First-principles data

| Compound | Space group | System | measured | Functional | Result |
|---|---|---|---|---|---|
| Sr4ZnCdSi4O2S12 | P-4 | +2% uniaxial strain along [100] | - | HSE06 hybrid DFT | electron effective mass 0.36 m_e |
| Ge2 Hf1 Zr2 | P3m1 | - | - | BLYP | average DOS within approximately ±0.2 eV of the Fermi level 0.664 states/eV per atom |
| F6 Se2 Si1 Zn3 | P-3m1 | - | - | DFT-LDA | electron effective mass 0.38 m_e |
| O8 P1 Sc2 V1 | I-4m2 | under 3 GPa | ScV0.5P0.5O4 (alloy, I41/amd) at ambient pressure: band gap 3.46 eV (295 K, diffuse reflectance) | AM05 | calculated direct band gap 2.862 eV |